{"compound": "YAgGe2Te4", "space_group": "R3m", "method": "r2SCAN", "volume [Å³ per atom]": 30}
{"compound": "ScBeCF", "space_group": "R-3m", "method": "rev-vdW-DF2", "volume [Å³ per atom]": 10}
{"compound": "RbFe3Te3", "space_group": "P2_1/m", "system": "double counting: fixed, bands: r2scan, kelvin: 600", "method": "r2SCAN+DMFT at 600 K with a fixed double counting", "change in resistivity ρ on lowering the assumed scattering rate from Γ to Γ/10 [%]": 1, "S²σ (paramagnetic, DMFT, T = 600 K) [μW/(cm K²)]": 0.1, "electronic contribution to the thermal conductivity of the paramagnetic phase at 600 K (DMFT) [W/mK]": 2.8}
{"compound": "MgCdZn2Te4", "space_group": "R3m", "system": "carriers: both", "method": "HSE06 with spin-orbit coupling where it matters, at 300 K", "electron density-of-states effective mass (HSE06) [m_0]": 0.13, "hole density-of-states effective mass (HSE06) [m_0]": 0.61}
{"compound": "Ba2Ta2O7", "space_group": "Cmcm", "method": "a symmetry test for piezoelectricity", "highest thin-film figure of merit for energy harvesting (e31,f²/ε) [GPa]": 0.0, "hydrostatic piezoelectric coefficient dh [pC/N]": 0.0, "largest shear piezoelectric strain constant [pC/N]": 0.0, "maximum thickness-shear electromechanical coupling coefficient k² [%]": 0.0}
{"compound": "PdPt2Ga6", "space_group": "P-3m1", "method": "r2SCAN, from the optical spectrum", "conduction-electron plasma energy [eV]": 7.84}
{"compound": "Ba(N3)F", "space_group": "P6_3/mmc", "method": "HSE06, of the electrons alone, at long wavelengths", "refractive index anisotropy (Δn)": 0.317, "refr. index": 1.565}
{"compound": "MoPo2", "space_group": "P6_3/mmc", "system": "temperature: 600, bands: hse06, carriers: electrons, doping: 19", "method": "phonons at Γ and the response to a field (r2SCAN+D4)", "low-frequency dielectric constant used as input to AMSET": 19.0, "effective PO phonon energy ħω_PO [meV]": 28}
{"compound": "ScAlO3", "space_group": "C2/m", "system": "temperature: 300, grain: 1", "method": "r2SCAN", "κL,c(300 K) from DFT (r2SCAN) + phonon BTE [W/mK]": 23.93}
{"compound": "layered LiCoO2", "system": "temperature: 300", "method": "Boltzmann equation in PET-MAD, on a structure that the potential relaxed and DFT didn't", "direction-averaged lattice thermal conductivity at 300 K from the phonon BTE with a machine-learning interatomic potential [W/mK]": 23.29, "MLIP-BTE lattice thermal conductivity κL in the best-conducting direction at 300 K [W/mK]": 31.54, "lattice thermal conductivity along the least conductive direction at 300 K (BTE, machine-learned potential) [W/mK]": 6.81, "MLIP-based Boltzmann-transport lattice thermal conductivity anisotropy (highest/lowest direction) at 300 K": 4.63, "κL,avg (300 K, isotopically pure, BTE, MLIP) [W/mK]": 23.61, "average phonon linewidth as a percentage of frequency at 300 K from a BTE calculation with a machine learning potential (MLP) [%]": 1.80, "measured": "thermal conductivity 4 W/(m K) (polycrystal, 280 K, steady-state)"}
{"compound": "La6TiRu2N9", "space_group": "Immm", "system": "gap: HSE06, wavelength: 248, period: 100, width: 30, height: 150", "method": "r2SCAN, with independent particles", "index of refraction of the film at 248 nm": 2.50, "optical constant k of the film at 248 nm": 1.28}
{"compound": "DyCu2BS4", "space_group": "P3_121", "system": "element: Dy", "method": "r2SCAN, harmonic", "1D u_rms(Dy) at 298 K (r2SCAN) [Å]": 0.106}
{"compound": "Ta9W", "space_group": "Cmmm", "method": "r2SCAN", "formation energy from the elements [eV/atom]": 0.0}
{"compound": "Cs2P4O11", "space_group": "P2_12_12", "method": "HSE06", "theoretical band-gap energy [eV]": 6.6}
{"compound": "IrPTe", "space_group": "Pbca", "method": "r2SCAN", "modulus of rigidity (G) [GPa]": 101, "modulus of elasticity [GPa]": 250}
{"compound": "Zn2TiGeN4", "space_group": "Pc", "system": "gap: HSE06, wavelength: 589, thickness: 500", "method": "r2SCAN with independent particles and HSE06's gap, at 589 nm", "sub-direct-gap refractive index n(589 nm)": 2.50, "birefringence Δn at 589 nm for a photon energy below the direct gap": 0.048}